DFT results

At the r²SCAN+rVV10 level, HfSiC₂ (P4̄m2, no. 115) shows a mean atomic volume of 13.0 A^3/atom. At the MACE-MPA-0 (machine-learned potential) level, Zr3SiO8 (Cmmm) shows a mean atomic volume of 11.8 A^3/atom. At the SevenNet-0 (machine-learned potential) level, SiCO4 (C2) shows a mean atomic volume of 11.1 A^3/atom. According to HSE06@PBE, beta-AgI has a theoretical direct gap Eg,dir of 2.451 eV. Experimentally, it has a band gap of 2.8 eV (wurtzite, 300 K). At the PBEsol level, WMo₃Ru₁₂ (Pmm2, no. 25) (-3% uniaxial strain parallel to [001]) shows a mean atomic volume of 13.6 A^3/atom. At the PBEsol level, Sn3GeSi2N8 (Pm) shows a shortest Sn–X distance (X in the first shell) of 1.981 Å and a longest Sn–neighbour distance in the first coordination sphere of 2.074 Å. According to MS2, Ga₂PI (P3m1, no. 156) (remark: doubtful) has an electronic density of states near the Fermi level (within about 0.4 eV) of 0.024 states/eV per atom. According to EAM (force field), W₃Ta₅ (P2/m, no. 10) has a mean atomic volume of 17.1 A^3/atom. At the PBEsol level, LiLuO₂ (I4₁/amd, no. 141) shows a static k value of 18.8. At the PBE level, AuGaS₂ (C2/m, no. 12) shows a mean Ga-site bond distance (CN = 6) of 2.544 Å. According to PBEsol, RuNiGe₂ (P4/mmm, no. 123) has a volumetric mass density of 9.726 g/cc, a mean nearest-neighbour distance of 2.551 Å, a lattice parameter along the a axis of 3.012 Å, a cell parameter along the c axis of 5.742 Å and a mean Ge-site bond distance (CN = 14) of 2.738 Å. According to r2SCAN, a 2D sheet of PbSe (uniaxially strained in-plane by -0.5%, normal to a shortest lattice vector) has an electron affinity χ of 2.98 eV. At the r2SCAN level, TaNbTi2Si4 (Pmmm) (at 2.5 GPa) shows a mean atomic volume of 14.9 A^3/atom. At the PBE level, LiPtIn2 (Fm-3m) shows a lowest optical-branch frequency at the BZ center (negative for an imaginary mode) of 102.2 cm-1. According to PET-OMAD-S+D3(BJ) (machine-learned potential), CsO₃Cl (Pmn2₁, no. 31) (+4.5% biaxial strain parallel to (100)) has an energy relative to the unstrained structure of 6.167 meV/atom and an average in-plane stress (tensile positive) of 1.079 GPa. According to r2SCAN, D023 HfAl₃ (+1.5% biaxial strain parallel to (100)) has a mean atomic volume of 17.2 A^3/atom. At the PBEsol level, CoAgGa (P3m1, no. 156) (spin-restricted) shows a mean atomic volume of 13.9 A^3/atom. At the r2SCAN level, HfZr₂N₃ (Cm, no. 8) (+2.4% strain along the [001] axis, no transverse cell relaxation) shows an electronic density of states near the Fermi level (within about 0.4 eV) of 0.255 states/eV per atom, an energy relative to the unstrained structure of 8.774 meV/atom and a uniaxial stress (+ tensile, − compressive) of 9.546 GPa. At the PBE level, KCo₂Hg₉ (P6/mmm, no. 191) (+2% strain along the [11̄00] axis, no transverse cell relaxation) shows a theoretical band gap of 0.00 eV. According to PBEsol, PbSnSeTe (P4/mmm, no. 123) (+1% uniaxial strain parallel to [110]) has a mean atomic volume of 30.4 A^3/atom. At the r2SCAN level, C54 RuAl₂ shows a longest Ru–neighbour distance in the first coordination sphere of 2.718 Å. According to PBE, GeSiO₄ (C2, no. 5) (+1.5% biaxial strain parallel to (001)) has an energy relative to the unstrained structure of 1.071 meV/atom and an average in-plane stress (tensile positive) of 1.024 GPa. According to r2SCAN, spinel Lu₂CdS₄ (-0.8% biaxial strain parallel to (001)) has an energy relative to the unstrained structure of 0.917 meV/atom and an average in-plane stress (tensile positive) of -0.631 GPa. At the GFN1-xTB (tight binding) level, In6AlP5As2 (R3m) shows an elastic constant C44 of 19.62 GPa, a polycrystalline Poisson's ratio ν (Hill average) of 0.349, an empirically predicted hardness HV of 3.212 GPa, an aggregate compressional wave velocity VP of 4.427 km/s, a transverse acoustic velocity vT in polycrystalline form of 2.134 km/s and a Debye temperature (elastic) of 241.3 K. According to SevenNet-l3i5 (machine-learned potential), K₂SeBr₆ (Fm3̄m, no. 225) (+1.5% biaxial strain parallel to (001)) has an energy relative to the unstrained structure of 0.569 meV/atom and an average in-plane stress (tensile positive) of 0.172 GPa. According to RPBE, Ta₃CN₂ (Amm2, no. 38) (-1.2% biaxial strain parallel to (001)) has an electronic density of states near the Fermi level (within about 0.2 eV) of 0.210 states/eV per atom. According to PBE, LiDy₂Co₂ (P4/mbm, no. 127) has a lattice parameter along the a axis of 7.063 Å and a cell parameter along the c axis of 3.837 Å. According to WC, Sc₃InN₄ (R3̄m, no. 166) (+1.5% strain along the [11̄00] axis, no transverse cell relaxation) has an energy relative to the unstrained structure of 3.254 meV/atom and a uniaxial stress (+ tensile, − compressive) of 5.879 GPa. At the PBE+SOC level, Rh (external pressure of 5 GPa) shows a theoretical band gap of 0.00 eV. Measurements on Rh (Fm-3m) at ambient pressure find a band gap of 0 eV (a metal, no gap). At the LDA level, CdGe₂SnO₅ (P3m1, no. 156) (remark: doubtful: it relaxed to a cell whose proportions differ from the given one's by over 8%) shows a mean atomic volume of 13.5 A^3/atom. According to PBEsol, LiRhAl2 (Fm-3m) (-1% biaxial strain in the (001) plane) has an electronic density of states near the Fermi level (within about 0.2 eV) of 0.364 states/eV per atom, a mean Fermi speed of 8.145 10⁵ m/s, an energy relative to the unstrained structure of 1.098 meV/atom and an average in-plane stress (tensile positive) of -1.248 GPa. According to PET-OMat-S (machine-learned potential), FeMnNi (I4mm) (remark: not the ground state; without LO-TO splitting) has a highest-frequency Γ mode without LO–TO splitting of 247 cm-1.